Computed values

* Pt10 Sn3 Zn3 (Amm2): DFT-PBEsol N(E) within ~0.4 eV of EF 0.309 states/eV per atom
* SrBiO2I (Cmcm): PET-OMat-S+D3(BJ) (machine-learned potential) incompressibility 40 GPa
* wurtzite CdTe: HSE06@PBE theoretical band-gap energy 1.50 eV; vs lab value: CdTe (P63mc): band gap 1.47 eV (film, UV-Vis absorption)
* ordered MgSn₀.₂₅Ge₀.₂₅Si₀.₅O₃ (P1), (100) plane strained biaxially by +2%: DFT (LDA) electron effective mass m* 0.47 m_0
* orthorhombic BaTiO₃, under an applied pressure of 6 GPa: DFT-PBEsol V/N 12.3 Å3/atom; vs lab value: BaTiO3 (Amm2) at ambient pressure: volume 12.87 Å³/atom (diffraction)
* C1 Mo2 N2 Nb1 (Pm), (001) plane strained biaxially by -3.6%, remaining dimensions unchanged: DFT-PBEsol theoretical band-gap energy 0.00 eV
* Nb8CN7 (C2/m), -1% uniaxial strain along [100]: PET-OMAD-S (machine-learned potential) ΔE vs. the undeformed cell 1.360 meV per atom, applied uniaxial stress (σ > 0 for tension) -4.166 GPa
* O4 Ta1 V1 (I4̄m2), FM state: DFT-PBEsol N(E) within ~0.4 eV of EF 0.469 states/eV per atom, spin polarization P close to the Fermi level 90.00 %, largest on-site spin moment 1.765 μB
* 3C-SiC (F4̄3m), (001) plane strained biaxially by -3%: EDIP (force field) (remark: without LO-TO splitting) highest phonon wavenumber at q = 0 (without LO–TO splitting) 1131 1/cm; vs lab value: unstrained SiC (3C (zinc blende), F-43m): highest zone-centre phonon 797.5 cm⁻¹ (292 K, FTIR reflectance)
* Co2 Fe2 Ni3 Pd1 (Pmm2), (001) plane strained biaxially by +1%: DFT-PBEsol a-axis lattice constant 3.595 Å, unit cell dimension b 3.604 Å, unit-cell edge length c 6.962 Å, mass density 9.426 g/cm³, average distance from each atom to its closest neighbor 2.468 Å, smallest first-neighbour distance of palladium 2.540 Å
* AlCu (R-3m), +1.2% uniaxial strain along [0001]: PW91 (remark: without LO-TO splitting) highest phonon wavenumber at q = 0 (without LO–TO splitting) 309 1/cm
* Ag1 Li1 Nb1 O6 Ta1 (R3): DFT-PBEsol (remark: doubtful) reciprocal of the direction-averaged inverse hole effective mass 2.077 m_0
* Bi1 Cs1 O2 (C2/c): PET-MAD-S 1.6 (machine-learned potential) V/N 24.6 Å3/atom
* Hf1 N2 Ta1 (P6̄m2), +1.5% strain applied along the [0001] axis: PET-OMAD-S (machine-learned potential) V/N 10.9 Å3/atom
* Co1 Rh1 (Cmmm): DFT-PBEsol N(E) within ~0.2 eV of EF 1.654 states/eV per atom, average Fermi velocity 3.081 10⁵ m/s, spin polarization P close to the Fermi level -47.52 %, largest on-site spin moment 1.880 μB
* ordered GaP₀.₁₂₅As₀.₇₅Sb₀.₁₂₅ (Pmm2): GLLB-SC reciprocal of the direction-averaged inverse hole effective mass 0.111 m_0